Zr₅CaN₆ in C2/m, No. 12; HSE06; calculated bandgap: 0.00 eV
AlInSr₃Si₂(010) surface in Imm2, No. 44, 9.5 Å film; HSE12; calculated bandgap: 0.00 eV
Ba4AsP in P4/mmm; HSE06; calculated bandgap: 0.00 eV
Co₂CuAs₂O₈(001) surface in P1̄, No. 2, 12.4 Å film; HISS; calculated bandgap: 4.09 eV
Rb₃HCl₂, (112̄0) slab, about 9 Å thick ({110} on the underlying cubic axes); HSE06; calculated bandgap: 3.59 eV
CaYRhGa in Amm2, (010) surface, 4.0 Å film; BEEF-vdW; calculated bandgap: 0.00 eV
HgInAu₆Mg₄ in P2/m, No. 10; HSE06; calculated bandgap: 0.00 eV
In₂ZnBa₅, (010) slab, about 7 Å thick (on the ordered crystal's own axes); PBEsol; calculated bandgap: 0.00 eV
Ca4PBr5 in C2/m, (010) surface, 4.2 Å film; r2SCAN; calculated bandgap: 2.19 eV
WNb₂HfSi₂ in Fmm2, No. 42; HSE06; calculated bandgap: 0.00 eV
Ru₄TiSiGe₂ in Pmmm, No. 47; HSE06; calculated bandgap: 0.00 eV
BiCuSrS₃(001) surface in P2₁/m, No. 11, 8.4 Å film; HLE16; calculated bandgap: 2.25 eV
In₂Mg₂Sr₂Ba(112̄0) surface in R3̄m, No. 166, 10.4 Å film; AM05; calculated bandgap: 0.00 eV
Sn₅AuP₄(001) surface in I4/mmm, No. 139, 13.8 Å film; HSE06; calculated bandgap: 0.00 eV
HfMoSi in P-62m, (10-10) surface, 12.1 Å film; PBEsol; calculated bandgap: 0.00 eV
Pd₃Ca₂ in P4/mbm, No. 127; r2SCAN+SOC; calculated bandgap: 0.00 eV
Al₂Ag₂La in I4/mmm, No. 139; HSE06; calculated bandgap: 0.00 eV
Pt₂YBaP₂ in P3̄m1, No. 164; PBEsol; calculated bandgap: 0.00 eV
ordered Ta₁.₅Nb₀.₅O₃ in P1̄, No. 2; HSE06; calculated bandgap: 0.96 eV
MnKF₃, (100) slab, about 9 Å thick, with Cl for the outermost F; HSE12; calculated bandgap: 4.78 eV
Cu₂Co₃Ru₃ in Pmm2, No. 25; PBEsol; calculated bandgap: 0.00 eV
Co5RuNi6Cu3 in P31m; HSE06; calculated bandgap: 0.00 eV
Sc₂SbTe(112̄0) surface in P6₃/mmc, No. 194, 8.2 Å film; HSE12s; calculated bandgap: 0.00 eV
SnCaN₂(112̄0) surface in R3̄m, No. 166, 13.2 Å film; HSE06; calculated bandgap: 1.48 eV [observed: bulk SnCaN2 (R-3m): band gap 2.3 eV (UV-vis diffuse reflectance)]